First-principles data

When Br2Cl4CsKMn (No. 119) is calculated with WC (remark: doubtful: it includes the strain energy of another functional's geometry), the enthalpy of formation is -1.60 eV atom⁻¹.

When the (010) surface of TiCoNi2Al2 (Cmmm) (6.2 Å film) is calculated with optPBE-vdW (remark: doubtful: it includes the strain energy of another functional's geometry), the surface energy γ is 1.48 J m⁻².

When the (001) surface plane of ScCo4Sn2Ge4 (scandium cobalt tin germanide) (No. 121) (12.4-Å-thick slab) is calculated with DFT (PBEsol), the electronic density of states near the Fermi level (within about 0.2 eV) is 0.611 states/eV per atom.

When V10Ge7 (vanadium germanide) (No. 162) is calculated with r2SCAN+SOC, the electronic density of states near the Fermi level (within about 0.4 eV) is 0.724 states/eV per atom.

When the (100) surface plane of SrMg2SnSi (strontium magnesium tin silicide) (No. 107) (6.9-Å-thick slab) is calculated with DFT (PBEsol), the surface energy γ is 0.90 J m⁻².

As measured, Ba2In2O5 (Ima2) has an optical gap of 2.94 eV (at an unstated temperature, by diffuse reflectance spectroscopy, on a polycrystal). We ran HSE06 hybrid DFT on barium indate (No. 25) and found that its computed largest spacing between adjacent energy levels near the Fermi level is 1.778 eV and its computed E_gap (HOMO-LUMO) is 1.778 eV.

We ran DFT-LDA on Ag4Al intermetallic (No. 87) and found that its cell volume per atom is 15.9 Å^3/atom.

When cadmium-site mercury (Hg_Cd) in Cu2CdO4 (copper cadmium oxide) (No. 88) (1/4 substitution) is calculated with r2SCAN meta-GGA, the computed largest spacing between adjacent energy levels near the Fermi level is 0.553 eV and the computed E_gap (HOMO-LUMO) is 0.553 eV.

When FeINaO6(11-20) surface (No. 149) (10.0-Å-thick slab) is calculated with HISS, the magnetic moment per atom is 0.33 μ_B/atom.

When the (100) surface plane of Rb2KTcO4 (rubidium potassium technetium oxide) (No. 82) (15.8-Å-thick slab) is calculated with WC, the electron affinity is 2.31 eV.

We ran BEEF-vdW on the (110) surface of Ir2CuZn (P4mm) (3.8 Å film) (remark: doubtful: it includes the strain energy of another functional's geometry) and found that its surface energy γ is 2.09 J m⁻².

When Sr substituting for Ba in BaCuSi2P3 (P21/m) (1 in 6) is calculated with PET-OMat-S+D3(BJ) (machine-learned potential), the substitutional energy is 0.24 eV.

When Hg substituting for Zn (next to 2 Se and 2 Te) in Zn4SSe2Te (Amm2) (1 in 16) is calculated with r2SCAN+D3(BJ)-ATM+SOC, the computed largest spacing between adjacent energy levels near the Fermi level is 0.766 eV and the computed E_gap (HOMO-LUMO) is 0.766 eV.

As measured, bulk Sb2S3 (Pnma) has a smallest direct gap of 1.72 eV (single crystal, optical absorption). We ran HSE06@PBE on a nanosheet of orthorhombic antimony trisulfide (2L) and found that its computed minimum direct band gap is 2.109 eV.

We ran DFT (PBEsol) on neutral silver on the germanium site (Ag_Ge) in Ag2GePbS4 (No. 40) (32-atom supercell, referenced to the pure elements) and found that its defect formation enthalpy ΔHf is 2.90 eV.

We ran r2SCAN meta-GGA on Co3IrAlGa3 intermetallic (No. 47) and found that its Poisson's ratio (Voigt–Reuss–Hill average) is 0.306, its longitudinal wave velocity of the polycrystalline aggregate is 5.722 km s⁻¹, its transverse elastic wave velocity in the polycrystal is 3.027 km s⁻¹ and its Debye characteristic temperature from elastic data is 438.4 K.

When neutral scandium on the indium site (Sc_In) in Sc2InN3 (scandium indium nitride) (No. 47) (48-atom supercell, referenced to the pure elements) is calculated with r2SCAN meta-GGA, the defect formation enthalpy ΔHf is -4.75 eV.

We ran DFT (PBEsol) on Ba2NiZn intermetallic (No. 160) and found that its enthalpy of formation is -0.12 eV atom⁻¹.

We ran DFT (PBEsol) on PbSSeSn(11-20) surface (No. 160) (4.2-Å-thick slab) (remark: doubtful: the cells may differ in a second way, such as a distortion that only some of them made, so their differences needn't come from the stated change) and found that its surface energy γ is 0.24 J m⁻².

When the (001) surface plane of HfZr2Ti2N5 (hafnium zirconium titanium nitride) (No. 71) (15.6-Å-thick slab) is calculated with r2SCAN meta-GGA, the work function Φ is 3.27 eV.

When neutral interstitial selenium (Se_i) in Ga3In4SeTe6 (No. 2) (28-atom supercell, referenced to the pure elements) is calculated with r2SCAN meta-GGA, the defect formation enthalpy ΔHf is 1.42 eV.

We ran r2SCAN+D3(BJ) on a neutral Sb-on-In antisite (site 2 of 3) in In3GaAl4Sb8 (Pm) (32-atom cell, from the pure elements) (remark: doubtful) and found that its defect formation enthalpy ΔHf is 1.85 eV.

When cobalt-site nickel (Ni_Co) in La6IrCo intermetallic (No. 148) (1/4 substitution) is calculated with r2SCAN meta-GGA, the substitutional energy is -0.35 eV.

We ran SevenNet-0 (machine-learned potential) on neutral cadmium on the tellurium site (Cd_Te) (site 7 of 7) in Cd6ZnTe7 (cadmium zinc telluride) (No. 160) (42-atom supercell, referenced to the pure elements) and found that its defect formation enthalpy ΔHf is 1.52 eV.